{"compound": "SrPt2Zn9", "space_group": "I41/amd", "method": "r2SCAN", "calculated energy band gap [eV]": 0.00}
{"compound": "tetragonal magnesium cadmium zinc telluride MgCdZn2Te4", "space_group": "I-4, No. 82", "method": "DD-RSH-CAM with spin-orbit coupling", "calculated energy band gap [eV]": 2.44}
{"compound": "triclinic hafnium zirconium oxide HfZr3O8", "space_group": "P1, No. 1", "method": "HSE06", "calculated energy band gap [eV]": 5.28}
{"compound": "triclinic strontium tungsten nitride SrWN3", "space_group": "P1, No. 1", "method": "HSE06", "calculated energy band gap [eV]": 2.03}
{"compound": "hexagonal Sc5Ge3N", "space_group": "P63/mcm, No. 193", "method": "HSE06", "calculated energy band gap [eV]": 0.00}
{"compound": "orthorhombic barium scandium oxide Ba2Sc2O5", "space_group": "Pbam, No. 55", "method": "HSE06", "calculated energy band gap [eV]": 4.17}
{"compound": "tetragonal magnesium cadmium zinc selenide MgCdZn2Se4", "space_group": "I-42m, No. 121", "method": "an optimally tuned hybrid with spin-orbit coupling", "calculated energy band gap [eV]": 2.95}
{"compound": "palmierite-type Ba3Nb2O8", "method": "HSEsol", "calculated energy band gap [eV]": 6.09}
{"compound": "Sc4C3", "space_group": "I-43d", "method": "an optimally tuned hybrid", "calculated energy band gap [eV]": 0.69}
{"compound": "triclinic barium platinum oxide Ba4Pt3O9", "space_group": "P1, No. 1", "method": "HSE06", "calculated energy band gap [eV]": 3.48}
{"compound": "X2-LSO", "method": "HSE06", "calculated energy band gap [eV]": 6.18, "observed": "optical gap = 6.6 eV (8 K)"}
{"compound": "trigonal bismuth magnesium telluride Bi4MgTe7", "space_group": "P-3m1, No. 164", "method": "evGW0", "calculated energy band gap [eV]": 0.90}